DFT results

Crystal & Symmetry & Case & Theory & Remark & Result & measured \\
\hline
Na2LaYO4 & C2/m & -1% uniaxial strain along [100] & PBEsol & - & conduction-band effective mass 0.45 m0 & - \\
Sb2Te3 & - & sheet, -1.6% uniaxial strain along a shortest lattice vector & PET-OMat-S (machine-learned potential) & without LO-TO splitting & ω_max(Γ) 172 cm-1 & - \\
brucite-type H2CoO2 & - & (0001) plane strained biaxially by -1.5%, remaining dimensions unchanged & r2SCAN+rVV10 & - & mean nearest-neighbor separation 1.189 Å; minimum first-shell distance around O 0.968 Å; first-shell O bond distance (max.) 0.968 Å & - \\
cubic MgCd2 & Fd-3m & at the lattice parameters of MgZn2 & PBE & - & Hill-averaged Poisson ratio 0.328; longitudinal wave velocity of the polycrystalline aggregate 6.000 km/s; speed of sound (shear waves, polycrystal) 3.038 km/s; elastic Debye temperature θD 396.5 K & - \\
trigonal ZrSiC2 & P3m1 & biaxially strained by +2% in the (0001) plane & PBE & - & energy difference ΔE with respect to the unstrained lattice 9.461 meV/atom; average in-plane stress (tensile positive) 5.557 GPa & - \\
CuPt-ordered In0.5Ga0.5Sb & - & (0001) plane strained biaxially by -2.25%, remaining dimensions unchanged & PBE & - & mean nearest-neighbor separation 2.705 Å; minimum first-shell distance around Sb 2.667 Å; first-shell Sb bond distance (max.) 2.839 Å & - \\
ZrSnTe4 & - & nanosheet & PBEsol & - & mean nearest-neighbor separation 2.888 Å; separation of the outermost nuclei along the surface normal 3.566 Å; unit-cell parameter a 3.901 Å; lattice parameter b 7.125 Å; mean distance between the tellurium site and the 3 closest atoms 2.917 Å & - \\
HfZrSe4 & P-4m2 & - & r2SCAN+D3(BJ)+SOC & doubtful & softest optical mode frequency at q = 0 (negative if unstable) -49.74 cm-1 & - \\
tetragonal TiWN2 & P4/mmm & - & PBE & - & ΔEf -0.8 eV atom⁻¹ & - \\
Co & Fm-3m & - & r2SCAN & - & net magnetization 1.8 Bohr magnetons per atom & saturation moment per atom 1.7 μB (fcc, approximate value) \\
hexagonal CaGa2 & P63/mmc & biaxially strained by -1% in the (0001) plane & PET-OMat-S (machine-learned potential) & without LO-TO splitting & ω_max(Γ) 223 cm-1 & - \\
trigonal Ta2MoN3 & P3 & - & MACE-MPA-0 (machine-learned potential) & - & softest optical mode frequency at q = 0 (negative if unstable) 67.29 cm-1 & - \\
Mg3Cd3Mn2O8 & Pmm2 & - & SevenNet-l3i5 (machine-learned potential) & not the ground state & bulk modulus B0 137 GPa & - \\
monoclinic Li3Co2SbO6 & C2/m & - & PBE & - & mean distance between the cobalt site and the 6 closest atoms 2.134 Å & - \\
HfTi3Ge2Si6 & P2 & +1.5% biaxial strain in the (001) plane & PBE & - & first-shell Si bond distance (max.) 3.369 Å; strain perpendicular to the (001) plane -0.500 % & - \\
monoclinic Ti3VC2N2 & Cm & - & PBEsol & - & ΔEf -1.3 eV atom⁻¹ & - \\
SiO2 & C2221 & - & LAK & - & cell volume per atom 15 Å³ per atom & volume 15.08 Å³/atom (diffraction) \\
tetragonal ordered Hf0.5Zr0.5O2 & P-4m2 & ε_[100] = -2%, uniaxial & PBE & - & conduction-band effective mass 0.88 m0 & - \\
Mn3FePd3Ni & Imm2 & - & r2SCAN & not the ground state & N(E) within ~0.2 eV of EF 0.479 states/eV per atom; spin polarization around the Fermi energy -42.75 %; maximum site-projected spin moment 3.943 μB & - \\
orthorhombic ZrVN2 & Pmmm & +1.12% [001]/[010] shear strain & SevenNet-0 (machine-learned potential) & - & energy difference ΔE with respect to the unstrained lattice 0.186 meV/atom; shear stress 0.493 GPa & - \\
trigonal MnFe2CoGe2 & P3m1 & - & PBEsol & - & unit-cell parameter a 3.994 Å; lattice constant c 4.951 Å; ρ_calc 9.002 g/cc; mean nearest-neighbor separation 2.417 Å & - \\
TiPtP2Cl2 & P2/m & - & MACE-MPA-0 (machine-learned potential) & without LO-TO splitting & ω_max(Γ) 331 cm-1 & - \\
monoclinic ordered AlAs0.25Sb0.75 & Cm & biaxially strained by -1.5% in the (010) plane & PET-OMat-S (machine-learned potential) & - & energy difference ΔE with respect to the unstrained lattice 4.583 meV/atom; average in-plane stress (tensile positive) -1.710 GPa & - \\
monoclinic HfNbC2 & C2/c & - & PET-OMat-S (machine-learned potential) & - & Hill shear modulus 175.8 GPa; Hill Young's modulus EH 429.5 GPa; maximum phonon frequency at Γ (simulation cell) 648.0 cm-1; E − E(Pmmn ordering) -1.528 meV/atom & - \\